Simulation summary

| compound | space group | case | theory | remark | result | measured |
|---|---|---|---|---|---|---|
| TiRuO4 | Cmmm | In substituting for Ti, 1 in 4 | optB86b-vdW | - | density of states within about 0.4 eV of the Fermi level 0.620 states/eV per atom | - |
| ScAgP2S6 | P-31c | 2D form, thickness of 2 layers | DFT-LDA | - | electron effective mass 2.31 m_e | - |
| orthorhombic MgGeN2 | Pna21 | (100) surface, 8.2 Å film | HSE06@PBE | - | calculated smallest direct gap 2.640 eV | MgGeN2 (Pna21): band gap 4.28 eV (film, optical transmittance) |
| Tl3ClBr2 | P-6m2 | -2.4% biaxial strain in the (0001) plane, indexed on the ordered cell | AM05 | - | calculated widest gap near the Fermi level 2.100 eV; calculated gap between filled and empty levels 2.100 eV | - |
| magnesium sulfide (MgS) | - | film, in (001) orientation,, around 10 angstroms thick, outermost magnesium swapped out for cadmium | DFT (PBEsol) | - | ionization potential 4.9 eV | - |
| HfZrTi2Si3Ge | Pm | - | SCAN | - | density of states within about 0.4 eV of the Fermi level 0.342 states/eV per atom | - |
| chalcopyrite copper gallium telluride(110) slab | I-42d | film 6.5 angstroms in thickness | DFT (PBE) | - | surface energy 0.3 J/m2 | - |
| 3R graphite (carbon) | - | 2D form, thickness of 3 layers | r2SCAN meta-GGA | doubtful | work function 4.3 eV | C (graphene monolayer, P63/mmc): work function 4.4 eV (monolayer, UPS) |